{"formula": "FeMnYO4", "sg": "P2/m", "xc": "r2SCAN+U", "average volume per atom [Å^3/atom]": 12.8}
{"formula": "Sr2VO4", "sg": "I4/mmm", "xc": "r2SCAN+U", "formation energy per atom [eV/atom]": -3.01}
{"formula": "CdErCsTe3", "sg": "Cmcm", "xc": "DFT (PBE)", "formation energy per atom [eV/atom]": -1.08}
{"formula": "PtS2", "sg": "P2_1/c", "case": "gap: HSE06, wavelength: 1550, thickness: 500", "xc": "an independent-particle absorption spectrum with spin-orbit coupling (PBE, with HSE06's shift)", "calculated optical absorption edge minus bandgap (with SOC) [eV]": 0.18, "spread in the absorption edge across light polarizations with SOC [eV]": 0.18, "α_SOC(1550 nm) [per μm]": 0.00, "upper limit of solar power conversion efficiency (PCE) for a 500 nm film with SOC included [%]": 10.2, "index of refraction at λ = 1550 nm with spin–orbit interaction": 3.12, "SOC-included refractive-index anisotropy Δn at 1550 nm": 0.895}
{"formula": "Mn2Rh4Se3S5", "sg": "Cm", "xc": "r2SCAN meta-GGA", "magnetic moment per atom [μ_B/atom]": 0.00}
{"formula": "Ga2Pd6Ge", "sg": "P-62m", "xc": "DFT (PBE)", "density ρ [g/cm³]": 10.17, "atomization energy per atom [eV/atom]": 4.04, "DOS at E_F [per eV per atom]": 0.38}
{"formula": "RhFeTe", "sg": "F-43m", "xc": "r2SCAN meta-GGA", "maximum on-site magnetic moment [μ_B]": 3.44, "net magnetization [T]": 0.00, "energy by which FM order is favored over the best competing order [meV per magnetic atom]": -53}
{"formula": "double perovskite ReMnSr2O6", "xc": "r2SCAN meta-GGA", "formation energy per atom [eV/atom]": -2.50}
{"formula": "EuH2B2O3", "sg": "P6_3cm", "xc": "r2SCAN meta-GGA", "average volume per atom [Å^3/atom]": 9.0}
{"formula": "PtYGe", "sg": "Imm2", "xc": "DFT (PBEsol)", "magnetic moment per atom [μ_B/atom]": 0.00}
{"formula": "AlLiP2S6", "sg": "C2/c", "xc": "r2SCAN+rVV10", "average volume per atom [Å^3/atom]": 20.5}
{"formula": "Li5MoAs3", "sg": "P-1", "xc": "r2SCAN meta-GGA", "density ρ [g/cm³]": 3.62, "E_hull (compound itself excluded from the hull) [meV atom⁻¹]": 47, "atomization energy per atom [eV/atom]": 3.10, "DOS at E_F [per eV per atom]": 0.19}
{"formula": "HoLuO3", "sg": "R32", "xc": "HSE06 hybrid DFT", "remark": "4f levels left out", "calculated min. direct gap [eV]": 5.83}
{"formula": "TlCe", "sg": "Cmcm", "xc": "r2SCAN meta-GGA", "maximum on-site magnetic moment [μ_B]": 1.15, "net magnetization [T]": 0.00, "absolute spin polarisation at the Fermi level [%]": 0.0, "energy by which FM order is favored over the best competing order [meV per magnetic atom]": -4}
{"formula": "ZrTiI4", "sg": "Pmn21", "xc": "r2SCAN+rVV10", "formation energy per atom [eV/atom]": -0.96}
{"formula": "zircon-type VLuO4", "sg": "I4_1/amd", "xc": "r2SCAN meta-GGA", "average volume per atom [Å^3/atom]": 12.8, "measured": "volume = 12.80 Å³/atom (298 K, diffraction)"}
{"formula": "RuMnSrP2", "sg": "P4/mmm", "xc": "r2SCAN meta-GGA", "formation energy per atom [eV/atom]": -1.02}
{"formula": "Ru2MnSb", "sg": "Fm-3m", "xc": "r2SCAN meta-GGA", "average volume per atom [Å^3/atom]": 15.0}
{"formula": "ZrLi2S3", "sg": "C2/c", "xc": "r2SCAN meta-GGA", "density ρ [g/cm³]": 3.12, "E_hull (compound itself excluded from the hull) [meV atom⁻¹]": 18, "atomization energy per atom [eV/atom]": 4.66}
{"formula": "NS2Cl6B", "sg": "Cm", "xc": "r2SCAN+D4", "magnetic moment per atom [μ_B/atom]": 0.00}
{"formula": "Zn4Th", "sg": "I4/mmm", "xc": "DFT (PBE)", "average volume per atom [Å^3/atom]": 18.9, "measured": "volume = 18.87 Å³/atom (diffraction)"}
{"formula": "B2O3", "sg": "Cm", "case": "nonmagnetic calculation", "xc": "r2SCAN+rVV10", "formation energy per atom [eV/atom]": -2.53, "measured": "B2O3 (α, hexagonal, P3121): formation enthalpy = -302 kcal/mol, or -2.62 eV/atom (298 K)"}
{"formula": "PbIBr", "sg": "I4/m", "xc": "DFT (PBE)", "density ρ [g/cm³]": 4.67, "E_hull (compound itself excluded from the hull) [meV atom⁻¹]": 7, "atomization energy per atom [eV/atom]": 2.68}
{"formula": "CuGeTeO6", "sg": "Pc", "xc": "r2SCAN meta-GGA", "B_0 [GPa]": 199}
{"formula": "Ti2CrO6", "sg": "P4_2/mnm", "xc": "r2SCAN+U+rVV10", "average volume per atom [Å^3/atom]": 10.1}
{"formula": "titanite-type CaGe2O5", "sg": "C2/c", "xc": "HSE06 hybrid DFT", "calculated band gap [eV]": 4.63}
{"formula": "NiCo3ScO8", "sg": "C2/m", "case": "element: Li", "xc": "r2SCAN+U", "average Li intercalation voltage [V]": 4.13, "Li intercalation capacity [mAh/g]": 65}
{"formula": "CrOF", "sg": "Pmn21", "xc": "r2SCAN+rVV10", "maximum on-site magnetic moment [μ_B]": 2.27, "net magnetization [T]": 0.00, "energy by which FM order is favored over the best competing order [meV per magnetic atom]": -21}
{"formula": "Mn3B2F12", "sg": "C2", "xc": "r2SCAN+U", "average volume per atom [Å^3/atom]": 12.5}
{"formula": "PdNb3B6", "sg": "Pmmn", "xc": "r2SCAN meta-GGA", "magnetic moment per atom [μ_B/atom]": 0.00}
{"formula": "LiSeO3F", "sg": "P1", "xc": "HSE06 hybrid DFT", "calculated min. direct gap [eV]": 6.16}
{"formula": "monoclinic BaLiPO4", "xc": "DFT (PBE)", "density ρ [g/cm³]": 3.93, "E_hull (compound itself excluded from the hull) [meV atom⁻¹]": -7, "atomization energy per atom [eV/atom]": 5.48}